Compound, Space group, System, observed, Functional, Remark, Result
CaTi2O4-type magnesium aluminium oxide, -, "+2.25% strain along the [100] axis, no transverse cell relaxation", -, PBEsol, -, calculated smallest direct gap 4.934 eV
Ga3AlPSb3, "Pmm2, no. 25", -, -, PET-OMAD-S (machine-learned potential), -, formation energy -0.17 eV per atom
CoZrF6, R-3, at 3 GPa, -, PBEsol, without LO-TO splitting, highest zone-center phonon frequency 616 cm⁻¹
MgZn2Te3, P3m1, -, -, r2SCAN, -, calculated band gap 1.88 eV
CdTl4P4S, R3m, -, -, r2SCAN, -, lowest optical phonon at the zone centre (negative if imaginary) 25.28 cm⁻¹
V4GaSnC2, "P-6m2, no. 187", -, -, r2SCAN, without LO-TO splitting, highest zone-center phonon frequency 670 cm⁻¹
Fe4Al3Ge, "P4/mmm, no. 123", -, -, AM05, -, net magnetic moment 0.20 μB per atom
FePtCu2, "P4mm, no. 99", -, -, PET-OMat-S (machine-learned potential), -, bulk modulus 161 GPa
ordered In0.5Al0.5N, "R3m, no. 160", -1.6% equibiaxial strain in (10-10), -, r2SCAN, -, strain normal to the (10-10) plane 1.248 %
HfSeTe, P-3m1, -, -, MGGAC, -, density of states within about 0.2 eV of the Fermi level 0.193 states/eV per atom
copper(II) metasilicate (CuSiO3), "Pmma, no. 51", +0.5% equibiaxial strain in (001), -, LDA, not the ground state, largest spin moment on one atom 0.641 μB
Mg2SnGeO6, C2/m, -, -, rigid-ion Morse (force field), -, volume 10.2 Å³ per atom
BeHgS2, P-4m2, "-2.25% uniaxial strain along [001], other dimensions held", -, vdW-DF3-opt2, -, calculated band gap 1.10 eV
Li4Ag4Se3S, "Cm, no. 8", -, -, HSE06, -, calculated band gap 1.62 eV
Sc2SbSe, "P-6m2, no. 187", -, -, RPA@r²SCAN, -, formation energy -1.40 eV per atom
Cd6S3Se2Te, "C2/m, no. 12", -, -, r2SCAN, -, volume 22.5 Å³ per atom
MgCdHgZnTe4, Pm, -, -, r²SCAN+D3(BJ), -, volume 32.6 Å³ per atom
Ba3La4O9, "R3, no. 146", -, -, DD-RSH-CAM, -, calculated band gap 5.70 eV
Ti2Ga, "P63/mmc, no. 194", -, -, PET-OMAD-S (machine-learned potential), without LO-TO splitting, highest zone-center phonon frequency 288 cm⁻¹
Ba2CuAgCd2S5, "Cm, no. 8", +1.5% equibiaxial strain in (001), -, MACE-MPA-0+D3(BJ) (machine-learned potential), -, "energy relative to the unstrained cell 2.646 meV/atom; mean in-plane stress, positive in tension 1.194 GPa"
ordered Ba0.5Sr0.5Te, "R-3m, no. 166", uniaxial strain ∥ [11-20]: +3%, -, RS-DDH, -, calculated band gap 2.63 eV
γ-selenious anhydride, "Pmc21, no. 26", -, "SeO2 (P42/mbc): volume = 14.65 Å³/atom (173 K, diffraction)", HSE06+D3(BJ), -, volume 14.0 Å³ per atom
GaSiIO6, "P312, no. 149", -, -, HSE06, -, calculated band gap 2.41 eV
AlCoF6, R-3, -, -, MACE-MPA-0 (machine-learned potential), -, elastic constant C44 57.04 GPa; Poisson's ratio (Hill average) 0.120; longitudinal speed of sound in a polycrystal 5.763 km/s; transverse speed of sound in a polycrystal 3.787 km/s; elastic Debye temperature 525.3 K